Simulation summary

| compound | symmetry | theory | shear modulus [GPa] | Young's modulus [GPa] | measured |
|---|---|---|---|---|---|
| filled skutterudite CeFe4P12 | - | DFT-r2SCAN | 145 | 339 | - |
| corundum-type gallium(III) oxide | - | DFT-r2SCAN | 104 | 271 | Ga2O3 (R-3c): Young's modulus 283.4 GPa (film, (0001) face, nanoindentation); Ga2O3 (β, C2/m): shear modulus 88 GPa (Voigt average from measured single-crystal stiffnesses) |
| Co8Al3B6 | Cmmm | DFT-r2SCAN | 133 | 335 | - |
| LiPd4InSi | P4/mmm | DFT-r2SCAN | 49.7 | 133 | - |
| HfCo3B2 | P6/mmm | DFT-PBEsol | 170 | 422 | - |
| Zn2GeO4 | P4122 | DFT-r2SCAN | 78 | 205 | - |
| Pb2Nd2O7 pyrochlore | - | DFT-r2SCAN | 74 | 192 | - |
| Pd2CuZn | Fm-3m | DFT-r2SCAN | 62 | 165 | - |